ZrSiO4 (No. 51) | PBE | calculated minimum direct band gap 4.179 eV
BaCaTi2O6 (P4/mmm) | PBE | calculated minimum direct band gap 2.118 eV
wurtzite CdTe (No. 186) | WC | calculated minimum direct band gap 0.834 eV; vs experiment: CdTe (P63mc): band gap 1.47 eV (film, UV-Vis absorption)
rocksalt AgBr (No. 225), +1% isotropic strain within the (111) plane | HSE06 | calculated minimum direct band gap 3.893 eV; vs experiment: unstrained AgBr (phase not stated): smallest direct gap 4.44 eV (4.2 K, exciton peak plus binding energy, optical absorption)